DFT results

When cubic spinel Rh$_{2}$CuO$_{4}$ (under an applied pressure of 6 GPa) is calculated with PBEsol, the volume is 10.6 Å³ per atom. In experiments on Rh2CuO4 (I41/amd) at ambient pressure, the volume is 10.76 Å³/atom (295 K, diffraction). When monoclinic ZnMgO$_{2}$ in Cm (Cm site ordering, fraction of unlike pairs = 44%) is calculated with MACE-MPA-0 (machine-learned potential), the energy relative to the Cm order with 56% unlike pairs is 2.776 meV/atom. When orthorhombic PdCoFe$_{2}$ in Cmmm is calculated with PBE, the density of states within about 0.2 eV of the Fermi level is 0.886 states/eV per atom, the mean Fermi velocity is 3.007 10⁵ m/s, the spin polarisation near the Fermi level is -68.09 % and the largest spin moment on one atom is 2.763 μB. When Fe2PtPd in Cmmm (on the lattice of Fe2PtNi) is calculated with WC, the density of states within about 0.2 eV of the Fermi level is 0.584 states/eV per atom, the mean Fermi velocity is 4.683 10⁵ m/s, the spin polarisation near the Fermi level is -31.81 % and the largest spin moment on one atom is 2.779 μB. We ran PBEsol on Ba2SrHf3O9 in P4/mmm (remark: doubtful: it includes the strain energy of another functional's geometry) and found that its formation energy is -3.47 eV per atom. We ran PBEsol on BaCaHf2O6 in I-42m (at 4.5 GPa) and found that its volume is 13.2 Å³ per atom. We ran PBEsol on 4H-Ge in P63/mmc (+2.25% biaxial strain in the (10-10) plane, other dimensions held) and found that its mean distance to the nearest neighbour is 2.484 Å, its shortest distance from Ge to its first shell of neighbours is 2.484 Å and its longest distance from Ge to its first shell of neighbours is 2.527 Å. When cubic MoMnBa$_{2}$O$_{6}$ in Fm-3m (under an applied pressure of 4 GPa) is calculated with SevenNet-0 (machine-learned potential), the volume is 13.9 Å³ per atom. In the lab, MoMnBa2O6 (Fm-3m) at ambient pressure shows a volume of 13.69 Å³/atom (diffraction). We ran r2SCAN+D4+SOC on CuPt-ordered Ga$_{2}$SbAs in R3m (remark: doubtful) and found that its density of states within about 0.2 eV of the Fermi level is 0.012 states/eV per atom. When C14 Laves phase Fe$_{2}$Ti in P6$_{3}$/mmc (biaxial ε$_{∥}$ = -2%, (11-20) plane) is calculated with MACE-MPA-0 (machine-learned potential), the volume is 12.6 Å³ per atom. Experimentally, unstrained Fe2Ti (P63/mmc) has a volume of 12.89 Å³/atom (diffraction). When rhombohedral TiHfPb$_{2}$O$_{6}$ in R3m is calculated with PBE+U, the hole mass (harmonic mean over directions) is 0.582 m_e and the energy relative to the Amm2 structure is -4.66 meV/atom. When tetragonal lanthanum tantalate in I-4m2 is calculated with GW (G₀W₀@PBEsol), the theoretical band gap is 3.83 eV. When rhombohedral AlAgAu in R3m (under +1.2% shear between [0001] and [11-20]) is calculated with WC, the density of states within about 0.2 eV of the Fermi level is 0.251 states/eV per atom and the mean Fermi velocity is 10.48 10⁵ m/s. We ran LDA on rhombohedral Al$_{3}$In$_{2}$As$_{5}$ in R3m (biaxial ε$_{∥}$ = +3%, (0001) plane) and found that its volume is 25.4 Å³ per atom. When MgO in Fm-3m (+1.2% biaxial strain in the (111) plane) is calculated with PBE, the static dielectric constant is 11.4. In the lab, unstrained MgO (Fm-3m) shows a static permittivity of 9.64 (295 K, from oscillator fit to reflectance, infrared reflectance). We ran LDA on t-zirconium dioxide (remark: without LO-TO splitting) and found that its highest zone-center phonon frequency is 662 cm⁻¹. In the lab, it shows a highest zone-centre phonon of 648 cm⁻¹ (tetragonal, powder, Raman spectroscopy). When monoclinic Au$_{3}$Pd$_{2}$Ir in C2/m (biaxial ε$_{∥}$ = -1.6%, (100) plane) is calculated with PBEsol, the density of states within about 0.2 eV of the Fermi level is 0.889 states/eV per atom, the energy relative to the unstrained cell is 6.943 meV/atom and the mean in-plane stress, positive in tension is -4.276 GPa. We ran HSE06 on orthorhombic FeSe in Cmme (+1.5% biaxial strain in the (001) plane) and found that its net magnetic moment is 0.00 μB per atom. When Cu2SnBi in P-6m2 is calculated with MACE-MPA-0 (machine-learned potential), the elastic constant C44 is 27.99 GPa, the Poisson's ratio (Hill average) is 0.354, the longitudinal speed of sound in a polycrystal is 3.179 km/s, the transverse speed of sound in a polycrystal is 1.512 km/s and the elastic Debye temperature is 184.7 K. We ran revTPSS on monoclinic VCaAsO$_{6}$ in Cm and found that its theoretical smallest direct gap is 2.429 eV. When Sc2InGaO6 in R3 is calculated with LDA, the theoretical band gap is 3.44 eV. When tetragonal VHf$_{3}$O$_{8}$ in P-4m2 is calculated with PET-OMat-S (machine-learned potential) (remark: without LO-TO splitting), the highest zone-center phonon frequency is 680 cm⁻¹. We ran HSE06 on trigonal MgGeZn$_{2}$O$_{4}$ in P3m1 and found that its theoretical band gap is 1.96 eV. When NiCu8Sb3 in I-4m2 is calculated with PBEsol, the volume is 14.0 Å³ per atom. We ran vdW-DF-cx on monoclinic AlSr$_{4}$SbO$_{8}$ in C2/m (remark: doubtful: it includes the strain energy of another functional's geometry) and found that its formation energy is -2.84 eV per atom. We ran PBE+D3(BJ) on rhombohedral MoSTe in R3m (biaxial ε$_{∥}$ = +1.5%, (0001) plane) and found that its energy relative to the unstrained cell is 5.406 meV/atom and its mean in-plane stress, positive in tension is 2.956 GPa. When CuCd4As3 in P-6m2 (at 2 GPa) is calculated with PET-OMat-S (machine-learned potential), the volume is 21.9 Å³ per atom. We ran PBEsol on GaAlN2 in P3m1 (+1.5% uniaxial strain along [1-100]) and found that its volume is 11.0 Å³ per atom. When CGeSi14 in P-42m is calculated with GFN1-xTB (tight binding), the shear modulus (Hill average) is 49.54 GPa, the Young's modulus (Hill average) is 126.5 GPa, the elastic constant C11 is 143.2 GPa, the elastic constant C12 is 70.46 GPa, the elastic constant C13 is 70.55 GPa and the elastic constant C33 is 139.8 GPa. When monoclinic Sn$_{8}$SSe$_{7}$ in Pm is calculated with HSE06, the theoretical smallest direct gap is 1.074 eV. We ran PBE on trigonal Cd$_{2}$AsCl in P3m1 (remark: without LO-TO splitting) and found that its highest zone-center phonon frequency is 197 cm⁻¹. When NbSnS2Se2 in P3m1 is calculated with vdW-DF-cx (remark: doubtful: it includes the strain energy of another functional's geometry), the formation energy is -0.75 eV per atom.